First-principles data

Ag6GeO4(SO4) (I41/amd, #141) / r2SCAN / V/N: 14 Å3/atom; vs experiment: volume 14.42 Å³/atom (diffraction)
CdTe, nonmagnetic calculation / r²SCAN+rVV10 / crystal density: 5.75 g/cm³ / cohesive energy E_c: 2.43 eV atom⁻¹; vs experiment: CdTe (F-43m): cohesive energy 94.6 kcal/mol (atomization energy per formula unit); CdTe (cubic, F-43m): density 5.86 g/cm³
HoAuTeS (P3m1, #156), (11-20) facet, atoms: as cut / HSE06, with the vacuum from r²SCAN+rVV10 (remark: 4f levels left out) / IP_HSE06: 4.08 eV / electron affinity (EA) from the HSE06 hybrid functional: 2.45 eV
La7CeAg8O16 (R-3m, #166) / B3LYP / maximum on-site magnetic moment: 0.94 μ_B / net magnetization: 0.02 T
Ti3Al7 (I41/amd, #141) / r2SCAN / ΔH_f: -0.4 eV atom⁻¹
hardystonite (Ca2ZnSi2O7) / r²SCAN+rVV10 / V/N: 13 Å3/atom; vs experiment: volume 12.80 Å³/atom (diffraction)
ZrCuGe (Pnma, #62) / PBEsol / shear modulus G: 80 GPa / elastic modulus: 204 GPa
BaSn2P2 (P42mc, #105) / HSE06 / theoretical minimum vertical gap between the valence and conduction bands: 1.57 eV / theoretical band gap with SOC: 1.37 eV